crystal, space group, system, theory, remark, result, measured
ordered K1.5Na0.5TeO3, "P-3, no. 147", -, GGA-PBE, doubtful: it includes the strain energy of another functional's geometry, formation energy -1.35 eV/atom, -
ordered Sn0.25Si0.25Ge0.5, "Pmm2, no. 25", biaxially strained by -2% in the (010) plane, PET-OMAD-S (machine-learned potential), -, "energy relative to the unstrained cell 7.590 meV/atom; mean in-plane stress, positive in tension -2.414 GPa", -
HfTiIr2Si4, Pm, +1% biaxial strain in the (001) plane, GGA-PBEsol, -, lattice constant a 4.734 Å; lattice constant b 3.904 Å; lattice constant c 6.330 Å; density 10.27 g/cm³; mean distance to the nearest neighbour 2.434 Å; shortest distance from Si to its first shell of neighbours 2.406 Å, -
CePbGa2O6, R32, -, SevenNet-0 (machine-learned potential), -, lowest optical phonon at the zone centre (negative if imaginary) -105.8 cm⁻¹, -
β-sodium disulfide, -, biaxially strained by +1% in the (0001) plane, GGA-PBEsol, -, lattice constant a 4.500 Å; lattice constant c 9.995 Å; density 2.086 g/cm³; mean distance to the nearest neighbour 2.522 Å; shortest distance from Na to its first shell of neighbours 2.813 Å; longest distance from Na to its first shell of neighbours 2.961 Å, "unstrained NaS (β, Li2O2 type, P63/mmc): a = 4.494, c = 10.228 Å (X-ray diffraction), density 2.05 g/cm³"
K2ZrMoO6, "P4/mmm, no. 123", -, GGA-PBEsol, -, volume 13.2 Å³/atom, -
Ba2SrTi3O9, "Cmmm, no. 65", biaxially strained by +3% in the (001) plane, GGA-PBE, -, hole mass (harmonic mean over directions) 1.210 m_e, -
GeSb2Se4, "I-4m2, no. 119", -, DFT-LDA, -, formation energy -0.16 eV/atom, -
PdTeSe, C2/m, -0.75% uniaxial strain along [010], PET-OMat-S (machine-learned potential), -, volume 22.8 Å³/atom, -
antimony telluride (Sb2Te3), -, freestanding sheet, HSE06@PBE, -, ionization potential 5.19 eV, -
AuAg2CuIn, "R3m, no. 160", -, DFT-LDA, doubtful: it includes the strain energy of another functional's geometry, formation energy 0.12 eV/atom, -
ordered Hf0.25Zr0.75O2, "P4/mmm, no. 123", pressure: 5 GPa, GGA-PBEsol, -, change in volume -1.836 %, -
ordered Sn0.25Ge0.25Si0.5O2, "Cmm2, no. 35", -, rSCAN, -, electron effective mass 0.33 m_e, -
alpha′-Ag3In, -, -, BLYP, -, mean Fermi velocity 11.49 10⁵ m/s, -
magnesium metagermanate (MgGeO3), "I4/mcm, no. 140", pressure: 10 GPa, HSE06@PBE, -, calculated band gap 4.46 eV, "MgGeO3 (Pbca) at ambient pressure: optical gap 5.68 eV (polycrystal, 295 K, diffuse reflectance)"
ZnO, F-43m, +3% biaxial strain in the (111) plane, BLYP, -, volume 13.3 Å³/atom, "unstrained ZnO (P63mc): volume 11.90 Å³/atom (293 K, diffraction)"